Computed values

Ti2TaCu6 (P6/mmm), under 4.5 GPa; DFT (r2SCAN); a-axis lattice constant 7.262 angstrom; unit cell dimension c 2.537 angstrom; volumetric mass density 9.430 g/cm3; ⟨dNN⟩ 2.443 angstrom
Ba2ZnAl (Imm2), -2.25% biaxial strain in the (100) plane; DFT (r2SCAN); a-axis lattice constant 4.127 angstrom; length of lattice vector b 5.651 angstrom; unit cell dimension c 10.87 angstrom; volumetric mass density 4.810 g/cm3; ⟨dNN⟩ 3.005 angstrom
Au2GaSn2 (Cmc21), -1.2% strain applied along the [010] axis; DFT (r2SCAN); a-axis lattice constant 4.307 angstrom; length of lattice vector b 12.87 angstrom; unit cell dimension c 8.671 angstrom; volumetric mass density 9.691 g/cm3; ⟨dNN⟩ 2.684 angstrom; shortest Ga–neighbor distance in the first coordination shell 2.630 angstrom
CrIBr2 (C2), spin-polarized, FM; r²SCAN+rVV10; a-axis lattice constant 6.571 angstrom; length of lattice vector b 11.19 angstrom; unit cell dimension c 6.726 angstrom; volumetric mass density 4.738 g/cm3; ⟨dNN⟩ 2.561 angstrom; ∠(a, c) of the conventional cell 106.2 degrees
AlGaP2Te4Se4 (P1), +1% uniaxial strain along [100]; hybrid DFT (HSE06); a-axis lattice constant 6.616 angstrom; length of lattice vector b 6.585 angstrom; unit cell dimension c 8.608 angstrom; volumetric mass density 4.396 g/cm3; ⟨dNN⟩ 2.338 angstrom; shortest Se–neighbor distance in the first coordination shell 2.215 angstrom
In4B3P7 (Imm2), under 12 GPa; DFT (r2SCAN); a-axis lattice constant 3.507 angstrom; length of lattice vector b 24.84 angstrom; unit cell dimension c 5.415 angstrom; volumetric mass density 4.988 g/cm3; ⟨dNN⟩ 2.102 angstrom; shortest P–neighbor distance in the first coordination shell 1.935 angstrom
K2Cd2STeSe (Cm); hybrid DFT (HSE06); a-axis lattice constant 14.71 angstrom; length of lattice vector b 4.465 angstrom; unit cell dimension c 8.142 angstrom; volumetric mass density 3.986 g/cm3; ⟨dNN⟩ 2.765 angstrom; ∠(a, c) of the conventional cell 122.5 degrees
O3-NaCoO2 (R-3m), -1% uniaxial strain along [1-100]; DFT (PBEsol); a-axis lattice constant 2.871 angstrom; unit cell dimension c 15.42 angstrom; volumetric mass density 5.125 g/cm3; ⟨dNN⟩ 2.014 angstrom; shortest Co–neighbor distance in the first coordination shell 1.916 angstrom; largest Co–ligand distance in the first coordination shell 1.925 angstrom; vs lab value: unstrained NaCoO2 (O3-type layered, R-3m): a = 2.886, c = 15.587 Å (300 K, hexagonal setting, synchrotron powder XRD)